DFT results

Ti8Co7Ir [No. 139], 8 GPa | HSE | calculated E_gap: 0.0 eV
Ba4N2BrI [No. 166] | GGA-PBEsol | harmonic mean of the directional hole effective masses: 1.356 mₑ
CoAg3Al3 [No. 160] | EAM (force field) | K0: 110 GPa
delafossite CuAlO2 [R-3m] | HSE | lattice parameter a: 2.852 angstrom | cell parameter along the c axis: 16.95 angstrom | mass density: 5.111 g/cm³ | nearest-neighbor distance averaged over all atoms: 1.875 angstrom | shortest bond length from Cu to its first coordination sphere: 1.865 angstrom | distance from Cu to its farthest first-shell neighbor: 1.865 angstrom; vs experiment: a = 2.86, c = 16.94 Å (3-layer polytype, powder), density = 5.104 g/cm³ (rhombohedral, X-ray)
CaMn2N3 [No. 63] | GGA-PBEsol | mean atomic volume: 13 Å3/atom
ZnGeO3 [No. 63] | PBEsol+D3(BJ) | calculated E_gap: 1.6 eV
In8AlGaP6Sb4 [No. 5], applied [100]–[010] shear of +1.5% | HSE | nearest-neighbor distance averaged over all atoms: 2.596 angstrom | shortest bond length from Sb to its first coordination sphere: 2.630 angstrom | distance from Sb to its farthest first-shell neighbor: 2.778 angstrom
La3ScPt4 [P4/mmm] | SevenNet-0 (machine-learned potential) | modulus of rigidity (Hill average): 15.06 GPa | polycrystalline Young's modulus (Hill): 42.98 GPa | C11: 120.3 GPa | C12: 82.12 GPa | C13: 86.69 GPa | C33: 128.0 GPa
Ge3SSeTe [No. 8] | MACE-MPA-0 (machine-learned potential) | mean atomic volume: 24 Å3/atom
Zr3TaSi2 [P-3m1] | r²SCAN | E_f: -0.5 eV per atom
TaRh2Al5 [No. 8] | GGA-PBEsol | E_f: -0.5 eV per atom
Ag2CdSiS3Te [No. 8], (001) biaxial strain, ε∥ = +2.4%, ε⊥ = 0 | r²SCAN | calculated E_gap: 0.8 eV